DFT results

## tetragonal Tl3SeO4F (I4/mcm, tetragonal), +2.4% strain applied along the [001] axis
GGA-PBEsol results
orientationally averaged effective hole mass (harmonic average): 0.833 m_e
E_strained − E_unstrained: 0.770 meV/atom
σ (uniaxial, tension positive): 0.648 GPa

## tetragonal InGa2 (I4/mmm, tetragonal)
HSE results
remark: doubtful: it relaxed to a cell whose proportions differ from the given one's by over 8%
ΔE_f: 0.06 eV/atom

## tetragonal NiCo6Al (P4/mmm, tetragonal)
WC results
DOS within ~0.2 eV of E_F: 1.410 states/eV per atom
spin polarisation near the Fermi level: -69.87 %
largest atomic spin magnetic moment: 1.736 μ_B

## cubic silver (Ag) (Im-3m, cubic), external pressure of 10 GPa
HSE results
volume per atom: 16.4 Å³/atom
expt.: Ag (Fm-3m) at ambient pressure: volume = 16.87 Å³/atom (diffraction)

## cubic CaAg (Pm-3m, cubic)
r²SCAN results
volume per atom: 25.0 Å³/atom
expt.: CaAg (Cmcm): volume = 27.22 Å³/atom (diffraction)

## tetragonal Zr5NiZn4 (P4/mmm, tetragonal), -0.8% (001) biaxial strain
GGA-PBEsol results
E_strained − E_unstrained: 0.454 meV/atom
average of the two in-plane principal stresses (tension taken as positive): -0.676 GPa

## monoclinic Sc2Mn2Ga2C (C2/m, monoclinic), external pressure of 10 GPa
GGA-PBEsol results
volume per atom: 13.3 Å³/atom

## cubic Sr2HgGe (Pm-3m, cubic)
GGA-PBEsol results
bulk modulus B: 35 GPa